| Formula | Space group | Theory | Remark | Volume per atom [A^3/atom] | experiment |
|---|---|---|---|---|---|
| Ir2PdNiGe4 | Pm | LDA | - | 15 | - |
| cubic Sn7Ge | P-43m | r²SCAN+rVV10 | - | 33 | - |
| CoNi4Al5 | P4/m | MACE-MPA-0 (machine-learned potential) | - | 12 | - |
| MoW5CoIr | Pmm2 | PBE | - | 15 | - |
| cubic BaSrTi2O6 | Fm-3m | SevenNet-l3i5+D3(BJ) (machine-learned potential) | - | 12 | - |
| AuTlI4 | P21/c | rev-vdW-DF2 | - | 40 | - |
| α-quartz GeO2 | P3221 | SevenNet-l3i5 (machine-learned potential) | - | 14 | volume = 13.54 Å³/atom (298 K, diffraction) |
| monoclinic In6AlGaN8 | Cm | PBEsol | - | 12 | - |
| trigonal CrFeS2 | P-3m1 | SevenNet-l3i5 (machine-learned potential) | - | 13 | - |
| monoclinic ScTaO4 | P2_1 | PBEsol | - | 11 | - |
| tetragonal CuO | P4_2/mmc | PET-OMat-S (machine-learned potential) | - | 11 | CuO (C2/c): volume = 10.13 Å³/atom (diffraction) |
| monoclinic AlInGa2SbAs3 | Pm | r2SCAN | - | 26 | - |
| TiPI | P3m1 | LDA | - | 22 | - |
| cubic Pb4Se3S | Pm-3m | MACE-MPA-0 (machine-learned potential) | - | 30 | - |
| monoclinic FeTi2S4 | C2/m | PBEsol | - | 15 | - |
| orthorhombic NbCrP | Pnma | CHGNet 0.3.0 (machine-learned potential) | doubtful: it relaxed to a cell whose proportions differ from the given one's by over 8% | 14 | - |
| hexagonal Cr2AsSb | P-6m2 | MACE-MPA-0 (machine-learned potential) | - | 19 | - |
| tetragonal YInGeMoS8 | I-4m2 | SevenNet-0 (machine-learned potential) | - | 25 | - |
| monoclinic LiBiCl4 | C2/m | PBE+D3(BJ) | - | 26 | - |
| NiCoSi4 | R-3m | PBE | - | 13 | - |
| YCu | Pm-3m | MACE-MPA-0 (machine-learned potential) | - | 21 | - |
| tetragonal MgZnO2 | P-4m2 | SevenNet-0 (machine-learned potential) | - | 12 | - |
| RuMnO4 | Cmmm | PBE | doubtful | 10 | - |
| monoclinic MgAl4HfN6 | Cm | PET-OMAD-S (machine-learned potential) | - | 11 | - |